DFT results

## Cd4SbB3O10 in Cm, -2% biaxial strain in the (010) plane
HSE06@PBE results
calculated band gap: 2.83 eV

## In5Sb4Bi in R3m, +2.4% biaxial strain in the (0001) plane, other dimensions held
DFT (PBEsol) results
calculated band gap: 0.00 eV

## BiSbSeTe2 in C2/m, C2/m order with 56% unlike pairs
PBEsol+D3(BJ) results
calculated band gap: 0.00 eV

## La3Ag3Si2Ge in P-6
DFT (PBEsol) results
calculated band gap: 0.00 eV

## 14H-SiC in P3m1
PBE0@PBE results
calculated band gap: 3.39 eV
expt.: SiC (6-layer polytype, P63mc): band gap 3.02 eV (an indirect gap, less the exciton's binding energy, at 4.2 K, by photoluminescence)

## S in P3_221, at 1.5 GPa
GW (G0W0@PBE) results
calculated band gap: 2.48 eV
expt.: S (Fddd) at ambient pressure: band gap 2.6 eV (300 K)

## Hf7ZrC8 in C2/m, at 2.5 GPa
DFT (PBE) results
calculated band gap: 0.00 eV

## MgLa2GeO6 in P4/mmm
B3LYP results
calculated band gap: 4.99 eV

## Cd2PbSSe2 in I-4m2
PBE0 results
calculated band gap: 2.36 eV

## tetragonal PbTiO3 in P4mm, +2.4% uniaxial strain along [100], other dimensions held
PW91 results
calculated band gap: 1.97 eV

## Ga2PSb in R3m
HSEsol results
calculated band gap: 0.00 eV

## Y2Sc2InN5 in Cm
DFT (PBE) results
calculated band gap: 1.05 eV